Simulation summary

At the PBEsol+SOC level, cubic VCu₇ [Fm3̄m, no. 225] shows a net moment of 0.36 μB per atom.
At the HSE level, tetragonal CaScSb₂ [I4/mmm, no. 139] (+2.4% (001) biaxial strain) shows a density of states within about 0.2 eV of the Fermi level of 0.564 states/eV per atom and a mean in-plane stress, positive in tension of 2.064 GPa.
At the HSE level, monoclinic NiSiS₂Se [C2/m, no. 12] shows a computed smallest direct gap of 2.813 eV.
According to PET-OMat-S (machine-learned potential), monoclinic InHf₅N₄ [C2/m, no. 12] has a lowest optical phonon at the zone centre (negative if imaginary) of 88.37 cm⁻¹.
At the GGA-PBEsol level, cubic Ag₃BiSe₄ [P4̄3m, no. 215] shows a volume of 27.3 Å³ per atom.
According to HSE, alpha-PbO2-type tin(IV) oxide (biaxially strained by -4.5% in the (100) plane, cell otherwise fixed) has a computed smallest direct gap of 4.029 eV, a hole mass (harmonic mean over directions) of 1.467 m_e and a median energy of the optical transitions of 12.17 eV. Experimentally, SnO2 (Pbcn) has a band gap of 3.74 eV (film, optical transmission).
According to r²SCAN, O3-NaScO₂ has an onset of strong absorption (10 per μm) of 5.241 eV, a reflectance at 589 nm of 10.44 %, a refractive index at 589 nm of 1.955, an extinction coefficient at 589 nm of 0.000, a refractive index at 193 nm of 2.091 and an extinction coefficient at 193 nm of 0.608.
At the r2SCAN+D3(BJ) level, orthorhombic Hf₂N₂BrI [Pmm2, no. 25] shows a lowest optical phonon at the zone centre (negative if imaginary) of 46.40 cm⁻¹.
According to GFN1-xTB (tight binding), tetragonal Ir₈Ge [I4/mmm, no. 139] has a volume of 13.7 Å³ per atom.
According to r²SCAN, pyrochlore Bi2Sn2O7 [Fd-3m] (+1% biaxial strain in the (110) plane) has a computed band gap of 3.11 eV. Experiment gives unstrained Bi2Sn2O7 (phase not stated) an optical gap of 2.75 eV (Tauc plot, hydrothermal powder, UV-vis diffuse reflectance).
According to HLE17, tetragonal BeGa₂Te₄ [I4̄, no. 82] (biaxially strained by +2% in the (001) plane, cell otherwise fixed) has a mean electron mass of 0.32 electron masses.
At the r²SCAN level, tetragonal UPTe [I4/mmm, no. 139] (remark: doubtful) shows a volume of 24.3 Å³ per atom. Experimentally, it has a volume of 23.85 Å³/atom (diffraction).